Computed values

| compound | symmetry | system | experiment | functional | result |
|---|---|---|---|---|---|
| AgAu2Si | R-3m | - | - | DFT-LDA | theoretical energy band gap 0.0 eV |
| Ga2InYN4 | I-4 | - | - | HLE17 | electron effective mass 0.23 m₀ |
| Au3Pt | P4/mmm | - | - | EAM (force field) | lowest q = 0 optical phonon frequency ν_opt (minus sign if imaginary) 52.69 cm^-1 |
| NOClF4 | I4cm | at 1.5 GPa | - | HSE06+D3 | lowest q = 0 optical phonon frequency ν_opt (minus sign if imaginary) 36.36 cm^-1 |
| Sn2Au5Ag | I4/mmm | - | - | r2SCAN meta-GGA | volume per atom 19 Å³ per atom |
| BiSb3P4Te4 | P1 | - | - | rVV10 | volume per atom 32 Å³ per atom |
| Cd3Mg3Se2Te4 | P3m1 | (0001) biaxial strain, ε = +0.5% | - | HSE06 hybrid DFT | theoretical min. direct gap 1.761 eV |
| In2GeS | R-3m | - | - | DFT-LDA | enthalpy of formation -0.2 eV per atom |
| Ga2CuZr | P4/nmm | - | - | DFT-LDA | enthalpy of formation -0.4 eV per atom |
| InSb (indium antimonide) | - | (001) biaxial strain, ε = +2% | unstrained InSb (F-43m): volume = 34.12 Å³/atom (diffraction) | DFT (PBEsol) | volume per atom 35 Å³ per atom |
| Zn2Sn2AsBiSb2 | C2 | - | - | vdW-DF3-opt2 | volume per atom 31 Å³ per atom |
| ordered SrBa0.5Ca0.5MgPAs | Cm | - | - | DFT (PBEsol) | volume per atom 27 Å³ per atom |